{"formula": "YLuO3", "sg": "P3m1", "case": "-3% biaxial strain in the (0001) plane", "xc": "DFT (PBE)", "hole mass (harmonic mean over directions) [m_e]": 0.901, "energy relative to the unstrained cell [meV/atom]": 23.22, "mean in-plane stress, positive in tension [GPa]": -9.285}
{"formula": "TaNb5N6", "sg": "Imm2, No. 44", "case": "-3% strain along [001], no Poisson relaxation", "xc": "DFT (PBEsol)", "density of states within about 0.4 eV of the Fermi level [states/eV per atom]": 0.131, "energy relative to the unstrained cell [meV/atom]": 19.52, "uniaxial stress, positive in tension [GPa]": -19.87}
{"formula": "ZrGe3Si2N8", "sg": "Pm, No. 6", "xc": "PET-MAD-S 1.6 (machine-learned potential)", "remark": "without LO-TO splitting", "highest zone-center phonon frequency [cm⁻¹]": 1011}
{"formula": "ZrN", "sg": "Fm-3m", "case": "on the lattice of TiN", "xc": "optB88-vdW", "density of states within about 0.2 eV of the Fermi level [states/eV per atom]": 0.258, "mean Fermi velocity [10⁵ m/s]": 12.23}
{"formula": "Co2Pd3Ni3Ge8", "sg": "Pm, No. 6", "xc": "DFT (PBE)", "formation energy [eV per atom]": -0.31}
{"formula": "WMo3Te8", "sg": "P-6m2, No. 187", "case": "uniaxial strain ∥ [1-100]: +1%", "xc": "rVV10", "mean transverse strain [%]": -0.230}
{"formula": "PdPt2NiSi4", "sg": "Pm", "case": "at 4 GPa", "xc": "DFT-LDA", "volume [Å³ per atom]": 13.6}
{"formula": "ZrTiS4", "sg": "P-3m1, No. 164", "case": "shear strain of +1.8% between the [0001] and [1-100] directions", "xc": "optB88-vdW", "remark": "without LO-TO splitting", "highest zone-center phonon frequency [cm⁻¹]": 358}
{"formula": "tungsten telluride", "case": "2D slab", "xc": "HSE06 hybrid DFT", "ionization potential [eV]": 4.98}
{"formula": "NiAs-type MoN", "sg": "P63/mmc", "case": "-2% uniaxial strain along [1-100]", "xc": "DFT-LDA", "density of states within about 0.2 eV of the Fermi level [states/eV per atom]": 0.457, "mean Fermi velocity [10⁵ m/s]": 7.108, "energy relative to the unstrained cell [meV/atom]": 6.528, "uniaxial stress, positive in tension [GPa]": -10.83}
{"formula": "Na6AsPSe8", "sg": "P-4, No. 81", "case": "biaxially strained by +0.75% in the (001) plane", "xc": "DFT (PBEsol)", "volume [Å³ per atom]": 24.2}
{"formula": "TaNb2WC2", "sg": "P3m1, No. 156", "case": "-3% biaxial strain parallel to (0001), zero out-of-plane strain", "xc": "vdW-DF", "density of states within about 0.4 eV of the Fermi level [states/eV per atom]": 0.387}
{"formula": "Sc5AlN6", "sg": "C2/m, No. 12", "xc": "MACE-MPA-0 (machine-learned potential)", "shear modulus (Hill average) [GPa]": 151.9, "Young's modulus (Hill average) [GPa]": 367.0}
{"formula": "W6AlSiC4", "sg": "P-6m2", "xc": "PET-MAD-S 1.6 (machine-learned potential)", "elastic constant C44 [GPa]": 146.3, "Poisson's ratio (Hill average)": 0.306, "longitudinal speed of sound in a polycrystal [km/s]": 5.454, "transverse speed of sound in a polycrystal [km/s]": 2.881, "elastic Debye temperature [K]": 417.5}
{"formula": "MgZnO2", "sg": "P3m1, No. 156", "case": "uniaxial strain ∥ [11-20]: -2.4%", "xc": "DFT (PBE)", "static dielectric constant": 7.7}
{"formula": "Ca2MgZn3O6", "sg": "R3, No. 146", "case": "biaxially strained by -1% in the (0001) plane", "xc": "DFT (PBE)", "theoretical smallest direct gap [eV]": 1.768}
{"formula": "tetragonal LaOF", "sg": "P4/nmm", "xc": "r2SCAN meta-GGA", "remark": "doubtful: the cell is unstable against strain in DFT", "elastic constant C11 [GPa]": 143.7, "elastic constant C12 [GPa]": 26.04, "elastic constant C13 [GPa]": 71.84, "elastic constant C33 [GPa]": 175.9, "elastic constant C44 [GPa]": 0.06}
{"formula": "HfS3", "case": "sheet, +2.4% biaxial strain in its plane", "xc": "DFT (PBEsol)", "theoretical band gap [eV]": 1.14}
{"formula": "NiAs-type BaO", "sg": "P63/mmc", "case": "+1% biaxial strain in the (0001) plane, other dimensions held", "measured": "unstrained BaO (Fm-3m): electronic permittivity = 3.9 (from n squared), refractive index = 1.98 (at 589 nm, made by fusion)", "xc": "r2SCAN meta-GGA", "lowest optical phonon at the zone centre (negative if imaginary) [cm⁻¹]": 75.93, "mean electronic relative permittivity": 4.150, "long-wavelength refractive index (mean over directions)": 2.037, "birefringence (extraordinary less ordinary index)": 0.040}
{"formula": "WSiGe", "sg": "P3212, No. 153", "case": "uniaxial strain ∥ [0001]: +0.75%", "xc": "r2SCAN meta-GGA", "mean transverse strain [%]": -0.232}
{"formula": "CeSi", "sg": "Pnma", "measured": "saturation moment per atom = 0.875 μB (orthorhombic FeB-type, single crystal)", "xc": "DFT (PBE)", "net magnetic moment [μB per atom]": 0.42}
{"formula": "SnSiGe2", "sg": "P3m1, No. 156", "case": "P3m1 site ordering, fraction of unlike pairs = 17%", "xc": "DFT (PBE)", "lattice constant a [Å]": 4.179, "lattice constant c [Å]": 20.50, "density [g/cm³]": 4.695, "mean distance to the nearest neighbour [Å]": 2.512}
{"formula": "MgBiVO5", "sg": "P21/c, No. 14", "case": "biaxially strained by +1.6% in the (001) plane", "xc": "DFT-LDA", "theoretical smallest direct gap [eV]": 3.043}
{"formula": "cubic aluminium phosphide", "case": "biaxially strained by +1.5% in the (001) plane", "measured": "unstrained AlP (F-43m): band gap = 2.45 eV (300 K, indirect)", "xc": "DFT (PBE)", "theoretical band gap [eV]": 1.47}
{"formula": "antiperovskite Ca3SnO", "sg": "Pm-3m", "case": "+2.25% uniaxial strain along [001]", "xc": "DFT (PBE)", "theoretical band gap [eV]": 0.00}
{"formula": "Ti2VMoN2", "sg": "Imm2, No. 44", "xc": "r2SCAN meta-GGA", "longest distance from Ti to its first shell of neighbours [Å]": 2.127}
{"formula": "Mo2SSe3", "sg": "P-3m1, No. 164", "xc": "HSE06 hybrid DFT", "theoretical smallest direct gap [eV]": 1.218}
{"formula": "hafnium orthosilicate", "sg": "Cmmm, No. 65", "case": "biaxially strained by -2% in the (001) plane", "xc": "DFT (PBE)", "longest distance from Hf to its first shell of neighbours [Å]": 2.063, "strain normal to the (001) plane [%]": 1.383}
{"formula": "silicon dioxide", "sg": "C2, No. 5", "case": "biaxially strained by +0.75% in the (001) plane", "measured": "unstrained SiO2 (amorphous, fused quartz): density = 2200 kg/m³ (298 K)", "xc": "DFT (PBE)", "lattice constant a [Å]": 7.721, "lattice constant b [Å]": 12.16, "lattice constant c [Å]": 4.948, "density [g/cm³]": 1.882, "mean distance to the nearest neighbour [Å]": 1.630, "shortest distance from Si to its first shell of neighbours [Å]": 1.619}
{"formula": "Sr2NbTiO6", "sg": "P4/mmm, No. 123", "case": "uniaxial strain ∥ [001]: -2%", "xc": "DFT (PBEsol)", "volume [Å³ per atom]": 12.4}
{"formula": "YSi2TaO8", "sg": "I-4m2, No. 119", "xc": "HSEsol", "theoretical band gap [eV]": 5.16}
{"formula": "ReWMo2S8", "sg": "P-6m2", "xc": "PBE+D3(BJ)", "formation energy [eV per atom]": -0.85}